Computed values

With r2SCAN meta-GGA, we obtain for CoNiPd2Cu [I4mm] a bulk modulus of 185 GPa.
Calculations on rhombohedral Ce2Fe6Be11 [R-3m, No. 166] with r2SCAN meta-GGA yield a bulk modulus of 104 GPa.
With r2SCAN meta-GGA, we obtain for tetragonal Ba3Mn4Hg2As4 [I4/mmm, No. 139] a bulk modulus of 43 GPa.
Calculations on trigonal Li4CaTeI4 [P3m1, No. 156] with r2SCAN meta-GGA yield a bulk modulus of 19 GPa.
Calculations on tetragonal CsMnF4 [P4/n, No. 85] with r2SCAN+U yield a bulk modulus of 41 GPa. In experiments on CsMnF4 (P4/n), the bulk modulus is 25 GPa (powder, 295 K, energy-dispersive X-ray diffraction under pressure).
Calculations on orthorhombic V3BO [Cmcm, No. 63] with DFT (PBEsol) yield a bulk modulus of 268 GPa.
Calculations on tetragonal TiTcO4 [P-421m, No. 113] with r2SCAN+U yield a bulk modulus of 243 GPa.
With r2SCAN meta-GGA, we obtain for triclinic Y2ScZrO5N [P1, No. 1] a bulk modulus of 162 GPa.